First-principles data

compound, space group, system, method, remark, calculated band-gap energy [eV], experiment
orthorhombic Zr2AuC, Cmcm, "(001) surface plane, 9.3 Å thick", HSE06 hybrid DFT, -, 0.00, -
orthorhombic MgHgSe2, Pmn2_1, -, HSE12s, -, 1.41, -
Hf3Pd2NiGaAl2, -, "(010) thin film, ~12 Å thick ({10-10} of the parent hexagonal lattice), outermost Pd replaced by Pt", HSE12, -, 0.00, -
cubic LiTaCoAl, F-43m, -, PBEsol+DMFT, -, 0.88, -
trigonal SrCaAu2Zn2, P-3m1, "(11-20) surface plane, 6.8 Å thick", BEEF-vdW, -, 0.00, -
monoclinic Cu4ZnAl, C2/m, "(010) surface plane, 3.5 Å thick", DFT-LDA, -, 0.00, -
rhombohedral VSe2, R3m, -, r2SCAN+rVV10, -, 0.21, -
triclinic HfZr4N, P-1, "(110) surface plane, 3.7 Å thick", HSE03, -, 0.00, -
tetragonal Cs2SnCl4Br2, I4/mmm, -, HSE06 hybrid DFT, -, 3.48, -
tetragonal La2Rh2Au, P4/mbm, "(100) surface plane, 11.1 Å thick", HSE06 hybrid DFT, -, 0.00, -
Zr3NbAl2C2, P3m1, "(11-20) surface, 6.5 Å film", HSE06 hybrid DFT, -, 0.00, -
monoclinic Ga6Te4SeS, Cm, "2D sheet, 2 monolayers", rVV10, -, 1.03, -
Ag5Cu4, P31m, "(10-10) surface, 16.5 Å film", DFT-LDA, -, 0.00, -
rhombohedral BeCd3S2Te2, R3m, -, HSE12, -, 1.26, -
tetragonal ScZr3Cu4, P4/mmm, -, r2SCAN-L, -, 0.00, -
MgIrP, Pnma, "(100) surface, 12.7 Å film", HSE06 hybrid DFT, -, 0.00, -
MnNi4Ge, C2/m, "(100) surface, 3.7 Å film", PBEsol+DMFT, -, 0.00, -
tetragonal BaAuSn3, I4mm, -, HSE06 hybrid DFT, -, 0.00, -
orthorhombic Zr3CoSi2, Pnma, -, HSEsol, -, 0.00, -
trigonal Nb2W4Mo3, P-3m1, "(0001) surface plane, 8.2 Å thick", HSE06 hybrid DFT, -, 0.00, -
KLiO, Cmce, "(001) surface, 9.6 Å film", GW (G0W0@PBE), -, 4.00, -
LiBaBi, P4/nmm, "(100) surface, 12.4 Å film", HISS, -, 1.33, -
hexagonal Mg4Pd2GaAl, P-6m2, "(11-20) surface plane, 4.4 Å thick", BEEF-vdW, -, 0.00, -
tetragonal SrPdSb, I4_1md, "(100) surface plane, 4.5 Å thick", DFT-LDA, -, 0.00, -
rhombohedral CaLa2RhS6, R-3, -, HSE06 hybrid DFT, "doubtful: the cells may be in different spin or electronic states, so their differences needn't come from the stated change", 0.00, -
tetragonal Sc2RuNi, P4/mmm, "(110) surface plane, 11.2 Å thick", DFT (PBEsol), -, 0.00, -
monoclinic Ag2Al2SSe3, C2, "(100) surface plane, 5.4 Å thick", HSE06 hybrid DFT, -, 2.47, -
hexagonal TiTaAlN, P-6m2, -, HSE06 hybrid DFT, -, 0.00, -
orthorhombic Mo2STe3, Pmn2_1, -, DD-r2SCANH, -, 1.00, -
Cu2PS4, I-42m, "(101) surface, 13.8 Å film", DFT-LDA, -, 0.00, -
tetragonal Cu2HgSnS4, I-42m, -, r2SCAN meta-GGA, -, 0.00, "band gap 0.83 eV (powder, UV/Vis/NIR diffuse reflectance)"
rhombohedral LiCuRuBr6, R3, -, HSE06 hybrid DFT, -, 0.00, -